According to GGA-PBEsol, Zr3GeO8 (I-42m) has a length of lattice vector a of 4.999 Å and a unit-cell edge length c of 10.43 Å. In experiments on Zr3GeO8 (I-42m), a = 5.005, c = 10.452 Å (diffraction).
At the GGA-PBE level, AuCu3-type YIn3 (Pm-3m) shows a length of lattice vector a of 4.653 Å, a density of 7.145 g/cm³, a mean nearest-neighbour distance of 3.290 Å and a mean separation ⟨d⟩ between indium and its 12 closest neighbors of 3.290 Å. In the lab, YIn3 (Pm-3m) shows a = 4.6 Å (diffraction).
At the r²SCAN level, Mg5ZnO6 (C2/m) shows a length of lattice vector a of 12.97 Å, a lattice parameter b of 2.978 Å, a unit-cell edge length c of 5.952 Å, a density of 4.199 g/cm³, a mean nearest-neighbour distance of 2.095 Å and an interaxial angle β in the conventional cell of 103.3 degrees.
According to r²SCAN, CsHgSb (P6_3/mmc) has a length of lattice vector a of 4.897 Å and a unit-cell edge length c of 11.80 Å.